1. Al1 Bi1 Ca2 O6 in Fm-3m, No. 225, at 6 GPa: r2SCAN (remark: doubtful) reciprocal of the direction-averaged inverse hole effective mass 0.955 m_0
2. Bi1 I1 O2 Sr1 in Cmcm, No. 63, +0.5% biaxial strain in the (010) plane: SevenNet-0 (machine-learned potential) average volume per atom 24.3 Å³/atom [expt.: unstrained Bi1 I1 O2 Sr1 (Cmcm): volume = 22.80 Å³/atom (diffraction)]
3. ordered PtGe0.25Si0.75 in Pm, No. 6: SevenNet-l3i5 (machine-learned potential) average volume per atom 15.9 Å³/atom
4. C2 Ga1 Mn6 Pb1 in P4/mmm, No. 123: SevenNet-0 (machine-learned potential) C11 179.4 GPa, C12 79.01 GPa, C13 84.29 GPa, C33 212.5 GPa, C44 -15.53 GPa